Simulation summary

tetragonal VNi₅Cu₂ (I4/mmm) / r²SCAN / cell length a: 3.556 angstrom / c lattice constant: 13.79 angstrom / density ρ: 8.975 g/cm³ / average distance from each atom to its closest neighbor: 2.460 angstrom / shortest center-to-vertex distance in the Ni coordination polyhedron: 2.451 angstrom / distance from nickel to the furthest atom in its first coordination sphere: 2.518 angstrom
CuAu-type NiPt, +3% shear strain between [001] and [100] / PET-OMat-S (machine-learned potential) / strain energy per atom: 4.171 meV atom⁻¹ / shear stress σs: 3.353 GPa
triclinic C₆H₄F₈N₂O₆ (P-1), -1.5% uniaxial strain along [100] / rVV10 / average volume per atom: 10.4 Å³/atom; vs expt.: unstrained C6H4F8N2O6 (P-1): volume 11.69 Å³/atom (293 K, diffraction)
Mo4HfSiN2 (P-6m2) / r²SCAN / density of states N(E) averaged over approximately EF ± 0.2 eV: 0.746 states/eV per atom / polycrystalline shear modulus in the Voigt-Reuss-Hill approximation: 25.11 GPa / modulus of elasticity (Hill average): 72.37 GPa / elastic constant C11: 214.9 GPa / elastic constant C12: 178.6 GPa / elastic constant C13: 191.0 GPa
tetragonal Cs₂CAs₂ (I4/mmm) / r²SCAN / lowest ω_opt(Γ) (< 0 if imaginary): -30.20 1/cm / photon energy at which the absorption coefficient reaches 10 μm⁻¹: 2.046 eV / 589 nm reflectivity: 26.01 % / optical constant n at 589 nm: 2.919 / 589 nm extinction coefficient: 0.651 / optical constant n at 193 nm: 1.359
trigonal Ga₇AlSe₅S₃ (P3m1) / SOGGA / calculated minimum direct energy gap: 1.263 eV
BAl6P2As5 (Imm2), +1% biaxial strain in the (001) plane, other dimensions held / r²SCAN / me*: 0.34 m₀
trigonal HfSn₂WSe₈ (P3m1) / rev-vdW-DF2 / density of states N(E) averaged over approximately EF ± 0.4 eV: 0.258 states/eV per atom
TaW3Ni2 (Cmmm) / MACE-MPA-0 (machine-learned potential) / bulk modulus: 262 GPa
epsilon-Co (P4₁32), -3.6% biaxial strain in the (001) plane / HSE06 / density of states N(E) averaged over approximately EF ± 0.4 eV: 0.313 states/eV per atom / spin polarisation near the Fermi level: -37.57 % / largest local magnetic moment (spin contribution): 2.036 Bohr magnetons; vs expt.: unstrained Co (P63/mmc): ordered moment 1.71 μB (powder, for Co)
tetragonal MgCd₂Zn₂O₅ (I-4m2), +0.8% biaxial strain in the (001) plane / HSE06 / calculated bandgap energy: 1.95 eV
trigonal MnRh₃Ga₂ (P-3m1), spins parallel / GGA-PBEsol / magnetic moment per atom: 0.73 μB/atom
rhombohedral MnAlO₃ (R-3) / r2SCAN-L (remark: not the ground state) / magnetic moment per atom: 0.80 μB/atom
orthorhombic Ca₃Cu₂O₅ (Immm), -0.5% biaxial strain in the (010) plane / GGA-PBEsol / density of states N(E) averaged over approximately EF ± 0.2 eV: 0.226 states/eV per atom / strain energy per atom: 0.583 meV atom⁻¹ / avg. in-plane stress (+ = tension): -1.185 GPa
monoclinic KO₃Br (P2₁/m), on the lattice of KO3Cl / GGA-PBEsol (remark: without LO-TO splitting) / maximum zone-center phonon frequency (no LO-TO splitting): 806 1/cm
trigonal Ca₂Al₂S₅ (P-3m1) / rev-vdW-DF2 / me*: 0.29 m₀